First-principles data

SevenNet-l3i5 (machine-learned potential) run on HfB2 [P6/mmm], on the lattice of TiB2 finished: VRH shear modulus G = 247.4 GPa, VRH-averaged elastic modulus E = 621.0 GPa, elastic stiffness coefficient c11 = 776.4 GPa, elastic stiffness coefficient c12 = 283.8 GPa, elastic stiffness coefficient c13 = 248.1 GPa, elastic stiffness coefficient c33 = 695.3 GPa [expt.: unstrained HfB2 (P6/mmm): shear modulus 228 GPa, Young's modulus 581 GPa (polycrystal, 97.2% dense, micro-indentation at 3 N)]
TASK run on Pb1 Se1 Sn1 Te1 [#31] finished: hole effective mass (harmonic mean over directions) = 0.230 mₑ